Computed values

| crystal | space group | method | shear modulus [GPa] | Young's modulus [GPa] | experiment |
|---|---|---|---|---|---|
| VRuP | F-43m | r2SCAN | 72 | 194 | - |
| LiAlSi | F-43m | r2SCAN | 44 | 107 | - |
| HgPdTe | Pnma | r2SCAN | 7 | 19 | - |
| MnFeN2 | P-4m2 | r2SCAN | 52 | 141 | - |
| Rb3As9P2 | Pbcn | r2SCAN+rVV10 | 4 | 11 | - |
| Al2(CN2)3 | R-3c | r2SCAN | 58 | 149 | - |
| ZnNi4O8 | Imm2 | r2SCAN+U | 63 | 167 | - |
| orthorhombic InS | Pnnm | r2SCAN+rVV10 | 21.7 | 53.8 | - |
| MgAl(BO3)(CO3) | P2/c | r2SCAN+rVV10 | 107 | 265 | - |
| Re4Al7Ge | P3_212 | r2SCAN | 115 | 290 | - |
| CaAl3 | R-3m | r2SCAN | 36 | 90 | - |
| Be4Si3P2Se3 | P-4m2 | r2SCAN | 63 | 153 | - |
| CuAl3As2Te2 | P-4m2 | r2SCAN | 34 | 88 | - |
| Sb2S5 | Ama2 | r2SCAN+rVV10 | 7 | 17 | - |
| TlGaAl2S5 | Pna21 | r2SCAN | 19 | 47 | - |
| ScW2C3 | P6_3/mcm | r2SCAN | 218 | 532 | - |
| Pd3P4S2 | Pbca | r2SCAN+rVV10 | 38 | 98 | - |
| MgZrTe2IBr | P3m1 | r2SCAN+rVV10 | 14 | 35 | - |
| EuPd3Se4 | Pm-3n | r2SCAN | 27 | 73 | - |
| LiMgTi2TaC2O3 | P2_1/m | r2SCAN | 104 | 261 | - |
| TaSb3O8 | P-1 | r2SCAN+rVV10 | 75 | 178 | - |
| c-Zr3N4 | I-43d | r2SCAN | 110 | 278 | Zr3N4 (Pnma): Young's modulus 171.5 GPa (film, mean of five paired hardness and modulus readings) |
| rock-salt PbSe | - | r2SCAN | 30 | 74 | shear modulus 25.9 GPa (clausthalite), Young's modulus 66.9 GPa (clausthalite) |
| orthorhombic MoRuP | - | r2SCAN | 124 | 324 | - |
| LaY(BF4)6 | R-3 | r2SCAN | 10 | 24 | - |
| ScAsS | P-3m1 | r2SCAN | 15 | 37 | - |
| LiNbSiO5 | Pnma | r2SCAN | 62 | 157 | - |
| Pt2HfS6 | P-31m | r2SCAN+rVV10 | 14 | 38 | - |
| CsZnAl2As3 | P4_2/mmc | r2SCAN | 29 | 73 | - |
| VO(AsO4) | Cc | r2SCAN+U | 37 | 90 | - |
| Sr4CdSi7 | P-6m2 | r2SCAN | 29 | 73 | - |
| CaZn2Ga2Ge2 | P-3m1 | PBEsol | 40 | 98 | - |